DFT results

Rh2O3 (R-3c), on the r2SCAN structure
functional: GLLB-SC
theoretical least direct gap: 1.58 eV
lab value: Rh2O3 (III, Pbca): band gap = 1.2 eV

AuGa2 (Fm-3m)
functional: r2SCAN+D4
elastic constant C33: 112 GPa
elastic constant C44: 24.9 GPa
elastic constant C66: 24.9 GPa

rock-salt KBr (Fm-3m)
functional: RPBE
electronic permittivity: 2.34
lab value: electronic permittivity = 2.33 (NaCl structure, square of refractive index)

tetragonal SrC$_{2}$, r2SCAN-optimized structure
functional: diffusion Monte Carlo
cohesive energy: 5.80 eV per atom

Ruddlesden–Popper Sr$_{3}$Ti$_{2}$O$_{7}$
functional: r2SCAN+D4
energy of formation: -3.44 eV/atom

CdCr$_{2}$Se$_{4}$ spinel, r2SCAN-optimized structure
functional: B3LYP
theoretical band gap: 1.71 eV
lab value: band gap = 1.3 eV (300 K)

PrPt (Pnma)
functional: SCAN
lattice constant a: 7.437 Å
lattice constant b: 4.552 Å
lattice constant c: 5.703 Å

orthorhombic BeSiN$_{2}$ (Pna2$_{1}$, No. 33)
functional: SCAN
lattice constant a: 4.963 Å
lattice constant b: 5.733 Å
lattice constant c: 4.667 Å
lab value: a = 4.977, b = 5.747, c = 4.674 Å (diffraction, on the paper's own axes)

SmNbO4 (C2/c)
functional: DFT-HSE06
remark: 4f levels left out
theoretical band gap: 5.30 eV
lab value: band gap = 4.95 eV (monoclinic fergusonite, powder, UV-vis diffuse reflectance)

Ag5IO6 (R-3c)
functional: MS2
volume: 13.5 Å³/atom
lab value: volume = 13.63 Å³/atom (diffraction)

cubic CoSe2 (Pa-3)
functional: LAK
remark: in its own antiferromagnetic order
net moment: 0.00 μB/atom

KH3Se2O6 (Pbcn)
functional: vdW-DF2
lattice constant a: 16.272 Å
lattice constant b: 6.391 Å
lattice constant c: 6.500 Å

Pb7O4(BO3)Br3 (C2/c)
functional: vdW-DF-cx
energy of formation: -1.34 eV/atom

orthorhombic LaGaO$_{3}$ (Pnma, No. 62)
functional: revPBE+D3
bulk modulus: 160 GPa
lab value: bulk modulus = 172 GPa (isothermal equation of state from diffraction to 2.2 GPa)

rhombohedral BiFeO$_{3}$
functional: PBE, Reuss's bound, as under hydrostatic pressure
bulk modulus: 89 GPa
lab value: bulk modulus = 100 GPa (powder, synchrotron XRD in a diamond anvil cell at room temperature)

NaVSi$_{2}$O$_{6}$ pyroxene
functional: RPBE
volume: 11.4 Å³/atom
lab value: volume = 10.70 Å³/atom (diffraction)